Simulation summary

compound & symmetry & case & experimental value & theory & remark & result \\
\hline
NiGe₂ & Pnnm & - & - & r²SCAN & - & volume 15.3 Å³/atom \\
Co4Al3Si & P4/mmm & - & - & r²SCAN & - & energy of formation -0.56 eV/atom \\
Ca₂Co₂SnSi & P4mm & 1 + 1 superlattice & - & MACE-MPA-0 (machine-learned potential) & - & bulk modulus 63 GPa \\
Cr₂Ru₃Rh₃Zn₄ & Pmmm & 1 + 1 superlattice & - & PBEsol & - & mean distance from Ru to its 8 nearest neighbours 2.558 Å \\
FePtNiCu & I-4m2 & - & - & r2SCAN+rVV10 & - & density of states within about 0.4 eV of the Fermi level 0.450 states/eV per atom; spin polarisation near the Fermi level -42.66 %; largest spin moment on one atom 3.265 μB \\
V₃Mo₃Si₂ & R-3 & 2 + 2 superlattice & - & PBEsol & - & elastic Debye temperature 589.9 K \\
Ti6AlSn & P-3m1 & 2 + 2 superlattice & - & PET-MAD-S 1.6 (machine-learned potential) & - & energy of formation -0.32 eV/atom \\
LiNbO3-type MgTiO3 & R3c & - & MgTiO3 (R-3): bulk modulus = 161 GPa (single crystal, high-pressure single-crystal X-ray diffraction) & SevenNet-l3i5 (machine-learned potential) & - & bulk modulus 154 GPa \\
ScCu₂ & Imma & - & - & r²SCAN & - & volume 15.3 Å³/atom \\
YSeS & Pmmm & 1 + 1 superlattice & - & HSEsol & - & onset of strong absorption (10 per μm) 3.619 eV; reflectance at 589 nm 21.97 %; refractive index at 589 nm 2.764; extinction coefficient at 589 nm 0.038; refractive index at 193 nm 2.458; extinction coefficient at 193 nm 1.891 \\
BaCaMg₄Sb₄ & Cmmm & 1 + 1 superlattice & - & PET-OMat-S (machine-learned potential) & - & volume 29.9 Å³/atom \\
SiP & - & 2D sheet, two layers, parallel, P over Si & - & rVV10 & - & computed smallest direct gap 1.947 eV \\
TaNbMo₈ & P4/n & 2 + 2 superlattice & - & SG4 & - & density of states within about 0.4 eV of the Fermi level 0.527 states/eV per atom \\
galena (PbS) & - & - & volume = 25.86 Å³/atom (120 K, diffraction) & r²SCAN & - & volume 26.7 Å³/atom \\
Sr₂Ag₂Bi₂Se₃S₃ & P-1 & 2 + 2 superlattice & - & HSE06 & - & volume 26.2 Å³/atom \\
Mg₂Cd₂CoCu₃ & P4/mmm & 2 + 2 superlattice & - & PBEsol & - & density 7.265 g/cm³; mean distance to the nearest neighbour 2.674 Å; lattice constant a 4.406 Å; lattice constant c 12.31 Å; mean distance from Mg to its 14 nearest neighbours 2.853 Å; mean distance from Cd to its 14 nearest neighbours 2.878 Å \\
CrWB₈ & P2/m & 1 + 1 superlattice & - & r2SCAN+rVV10 & doubtful: it includes the strain energy of another functional's geometry & energy of formation -0.18 eV/atom \\
Hf₂HgN & P6₃/mmc & - & - & HSE06 & - & density of states within about 0.4 eV of the Fermi level 0.262 states/eV per atom \\
CsRbH₂Te₂ & Pm & 1 + 1 superlattice & - & PBEsol & - & energy of formation -0.50 eV/atom \\
Ta3Nb3GaPt & R3 & 1 + 1 superlattice & - & PBEsol+SOC & - & density of states within about 0.4 eV of the Fermi level 1.096 states/eV per atom \\
AgAuIn₂ & Pmc2₁ & 1 + 1 superlattice & - & r²SCAN & - & mean distance from Ag to its 8 nearest neighbours 2.904 Å \\
In₂N & P6₃mc & - & - & PBEsol & - & energy of formation 0.23 eV/atom \\
Rb2Al2BiAsH2 & Pc & 2 + 2 superlattice & - & HSE06 & - & volume 26.1 Å³/atom \\
Pd₂Pt₂NiCu₃ & P4/mmm & 2 + 2 superlattice & - & HSE06 & - & density of states within about 0.4 eV of the Fermi level 0.377 states/eV per atom; spin polarisation near the Fermi level -17.65 %; largest spin moment on one atom 1.347 μB \\